crystal & symmetry & system & method & remark & result & observed \\
\hline
ilmenite-type ZnSnO3 & R-3 & V substituting for Zn, 12.5% V & HSE06 hybrid DFT & doubtful: the moment doesn't fit the electron count, so bands are partly filled on this k-mesh & theoretical widest gap near the Fermi level 2.608 eV; theoretical gap between filled and empty levels 0.000 eV; net spin moment of the cell 2.75 μB; largest spin moment on one atom 2.481 μB & undoped ZnSnO3 (R-3): optical gap = 3.7 eV (at an unstated temperature, by optical absorption) \\
Co$_3$ZrSc$_2$ & P4/mmm, No. 123 & - & r2SCAN meta-GGA & - & bulk modulus 112 GPa & - \\
Mg$_4$As$_3$ & I$\bar{4}$3d, No. 220 & neutral vacancy on the As sublattice (V$_{As}$), 56-site supercell, μ_Mg at the Mg-rich limit & MS0 & doubtful: it includes the strain energy of another functional's geometry & defect formation energy -1.65 eV & - \\
Cu$_2$NiCo$_5$ & Pmm2, No. 25 & neutral vacancy on the Ni sublattice (V$_{Ni}$), supercell size: 32 atoms & r2SCAN meta-GGA & - & mean outward shift of the defect site's first shell of neighbours -0.024 Å; largest shift of a host atom 0.047 Å & - \\
ordered Cs$_{0.5}$Rb$_{0.5}$LaO$_2$ & P$\bar{6}$m2, No. 187 & Ba on the La site (Ba$_{La}$), 1 out of 8 & TASK & - & net spin moment of the cell 1.032 μB; largest spin moment on one atom 0.139 μB & - \\
ordered Mg$_{0.8}$Zn$_{0.2}$S$_{0.8}$Te$_{0.2}$ & Cm, No. 8 & - & HSE06 hybrid DFT & - & theoretical band gap 2.17 eV & - \\
Ti$_3$WZrC$_5$ & R3m, No. 160 & Nb on the Zr site (Nb$_{Zr}$), 1 out of 4 & DFT (PBEsol) & doubtful: the cell isn't fully relaxed & density of states within about 0.4 eV of the Fermi level 0.284 states/eV per atom & - \\
inverse Heusler GaFeMn$_2$ & F$\bar{4}$3m, No. 216 & (110) surface plane, film thickness 4.0 Å & r2SCAN meta-GGA & - & work function 4.42 eV & - \\